Calculated properties

## CdCuAl4O8 (F-43m)
SevenNet-0 (machine-learned potential) results
cell volume per atom: 10 A^3/atom

## Th₂BiN₂ (I4/mmm, #139), under 1 GPa pressure
r²SCAN results
a-axis lattice constant: 4.058 Å
unit cell dimension c: 14.04 Å
volumetric mass density: 10.07 g/cm3
average distance from each atom to its closest neighbor: 2.609 Å
shortest Bi–neighbor distance in the first coordination shell: 3.715 Å
d_max from Bi to its first coordination shell: 4.058 Å
observed: Th2BiN2 ((Na,Bi)2O2Cl type, I4/mmm) at ambient pressure: a = 4.075, c = 13.62 Å; Th2BiN2 ((Na0.25Bi0.75)2O2Cl type, I4/mmm) at ambient pressure: density 10.3 g/cm³ (X-ray density)

## NiPt (Pm-3m, #221)
PBEsol results
E_form: 0.0 eV per atom
observed: NiPt (P4/mmm): formation enthalpy -19 kJ/mol, or -0.096 eV/atom (298 K, calorimetry)

## BC₂N (P222₁, #17), under 4 GPa pressure
PBE results
static relative permittivity: 7

## cubic perovskite SrNbO3 (Pm-3m)
PBEsol results
cell volume per atom: 13 A^3/atom
observed: SrNbO3 (Pnma): volume 13.07 Å³/atom (diffraction)

## Li₂CoMn₃O₈ (R-3m, #166), +1% strain applied along the [11-20] axis
PBE results
⟨ε_⊥⟩: -0.278 %

## TaWSe₂Te₂ (P-6m2, #187), under biaxial strain of -0.75% in the (0001) plane
PBE+D3(BJ) results
a-axis lattice constant: 3.369 Å
unit cell dimension c: 13.58 Å
volumetric mass density: 9.675 g/cm3
average distance from each atom to its closest neighbor: 2.671 Å
shortest Te–neighbor distance in the first coordination shell: 2.787 Å
d_max from Te to its first coordination shell: 2.787 Å

## In4AlN5 (R3m)
optB88-vdW results
cell volume per atom: 15 A^3/atom